Compound & Symmetry & Functional & Mean atomic volume [A^3/atom] & experiment \\
\hline
orthorhombic zinc selenide & C222 & DFT-r2SCAN & 20.6 & ZnSe (F-43m): volume 22.55 Å³/atom (diffraction) \\